orthorhombic strontium stannate (SrSnO3) (Imma), (001)-plane biaxial strain: +0.75%
functional: HSE06@PBE
calculated electronic band gap: 2.93 eV
expt.: unstrained SrSnO3 (Pnma): optical gap = 4.1 eV (roughly, an indirect gap, at an unstated temperature)

tetragonal W2Ta (I4/mmm)
functional: PBE
ΔH_f: -0.11 eV/atom

orthorhombic Sn2GeSi (Pmm2)
functional: GFN1-xTB (tight binding)
remark: without LO-TO splitting
maximum zone-center phonon frequency (no LO-TO splitting): 345 cm^-1

monoclinic silica (SiO2) (C2), (001)-plane biaxial strain: +1%
functional: PBE
total energy per atom referenced to zero strain: 1.106 meV per atom
average in-plane stress (tensile positive): 1.199 GPa

tetragonal AlSnCoRu (P4mm)
functional: revPBE
magnetization M: 0.10 μB per atom

trigonal Ge2ScGaS5 (P3m1)
functional: LDA
remark: doubtful: it includes the strain energy of another functional's geometry
ΔH_f: -0.88 eV/atom

orthorhombic Zn2MgO3 (Imm2)
functional: PBEsol
calculated smallest direct gap: 1.539 eV
expt.: Zn2MgO3 (alloy, P63mc): band gap = 3.99 eV (film, optical transmission)

Hf4Co7Ge6 (Im-3m)
functional: WC
calculated electronic band gap: 0.00 eV

MnP-type molybdenum monoarsenide
functional: rSCAN
remark: doubtful: it includes the strain energy of another functional's geometry
ΔH_f: -0.29 eV/atom

rhombohedral ZnPbS2 (R-3m)
functional: PBE
remark: without LO-TO splitting
maximum zone-center phonon frequency (no LO-TO splitting): 258 cm^-1

orthorhombic BiCuH4 (Cmmm)
functional: LDA
ΔH_f: 0.34 eV/atom

BiTaO4 (Cmc21), +1.5% uniaxial strain along [100], other dimensions held
functional: PBE
electron effective mass m*: 0.79 m₀

monoclinic W2CdMgO8 (P2)
functional: PBE
volume: 12.2 A^3/atom

Mo4S6SeTe (Pm), +0.75% shear strain between [010] and [001]
functional: PBE+D3(BJ)
mean nearest-neighbor separation: 2.438 Å
shortest center-to-vertex distance in the Se coordination polyhedron: 2.521 Å
maximum first-shell bond length around selenium: 2.523 Å

tetragonal Rb2ClBr (P4/mmm)
functional: PBE
volume: 34.4 A^3/atom

rutile GeO2 (P42/mnm), +1.6% biaxial strain in the (001) plane
functional: PBE
calculated electronic band gap: 1.11 eV
expt.: unstrained GeO2 (rutile, P42/mnm): band gap = 4.68 eV (10 K, optical absorption)

In2AlAs3 (Pm), +1.2% uniaxial strain along [100]
functional: PBE
remark: doubtful: the gap is so narrow that the bands may be inverted
directional harmonic mean hole mass ⟨1/m_h*⟩⁻¹: 0.047 m₀

monoclinic GeSi3O8 (P2/m)
functional: r2SCAN0
calculated smallest direct gap: 6.851 eV

O'3-sodium nickel oxide, (001)-plane biaxial strain: -2.4%
functional: r2SCAN
max. atomic spin moment m_s: 0.830 μB
total energy per atom referenced to zero strain: 12.04 meV per atom
average in-plane stress (tensile positive): -8.384 GPa
expt.: unstrained NaNiO2 (monoclinic Jahn-Teller distorted layered structure, C2/m): ordered moment = 1 μB (powder, for Ni, neutron diffraction)

rhombohedral barium titanate (R3m), (10-10)-plane biaxial strain: -0.8%
functional: WC
calculated electronic band gap: 1.96 eV
expt.: unstrained BaTiO3 (tetragonal, P4mm): band gap = 3.3 eV

rock-salt zinc oxide
functional: PW91
calculated electronic band gap: 0.80 eV
expt.: ZnO (hexagonal): band gap = 3.3 eV (4 K, direct)

tetragonal cobalt monosilicide (CoSi) (P4/mmm)
functional: SCAN
electronic DOS in a window of about ±0.2 eV centered on the Fermi energy: 0.430 states/eV per atom
spin polarization near E_F: -43.88 %
max. atomic spin moment m_s: 0.784 μB

tetragonal yttrium niobate (YNbO4) (P-4m2)
functional: HSE06
calculated electronic band gap: 3.17 eV
expt.: YNbO4 (C2/c): band gap = 4.4 eV (transmittance)

monoclinic SnSi4C (Cm)
functional: MACE-MPA-0 (machine-learned potential)
softest optical mode frequency at q = 0 (negative if unstable): 51.99 cm^-1

tetragonal scandium tantalate (ScTaO4) (P-4m2), P = 4.5 GPa
functional: PBEsol
volume: 10.2 A^3/atom

orthorhombic indium monoselenide (InSe) (Pnnm), using the InS cell parameters
functional: PBEsol
remark: without LO-TO splitting
maximum zone-center phonon frequency (no LO-TO splitting): 247 cm^-1
expt.: unstrained InSe (gamma (layered), R3m): highest zone-centre phonon = 227 cm⁻¹ (Raman)

monoclinic Hf2N2O (P2/c)
functional: SevenNet-l3i5+D3(BJ) (machine-learned potential)
ΔH_f: -2.28 eV/atom

scandium(III) telluride (Sc2Te3), 2D form, uniaxial Δa/a_0 = -1%, with a the shortest lattice vector
functional: PBE
mean nearest-neighbor separation: 2.885 Å
vertical distance between the top and bottom atoms: 6.933 Å
shortest center-to-vertex distance in the Te coordination polyhedron: 2.842 Å
maximum first-shell bond length around tellurium: 3.073 Å
in-plane transverse strain: 0.221 %

NiAs-type nickel antimonide, (0001)-plane biaxial strain: -2%
functional: PBEsol
electronic DOS in a window of about ±0.2 eV centered on the Fermi energy: 0.442 states/eV per atom
mean magnitude of the group velocity on the Fermi surface: 6.696 10⁵ m/s
total energy per atom referenced to zero strain: 9.234 meV per atom
average in-plane stress (tensile positive): -4.712 GPa

In5GaN6 (P3m1), -2% uniaxial strain along [11-20]
functional: r2SCAN
average transverse strain: 0.596 %

monoclinic NbTa5 (P2/m), +1.2% strain applied along the [001] axis
functional: PBEsol
unit cell dimension a: 2.827 Å
lattice constant b: 4.617 Å
lattice parameter c: 8.143 Å
crystal density: 15.59 g/cc
mean nearest-neighbor separation: 2.826 Å
shortest center-to-vertex distance in the Ta coordination polyhedron: 2.825 Å

trigonal ZnCd3Se4 (P3m1), (0001)-plane biaxial strain: -0.75%
functional: PBEsol
unit cell dimension a: 4.185 Å
lattice parameter c: 13.99 Å
crystal density: 5.625 g/cc
mean nearest-neighbor separation: 2.557 Å
shortest center-to-vertex distance in the Zn coordination polyhedron: 2.444 Å
maximum first-shell bond length around zinc: 2.518 Å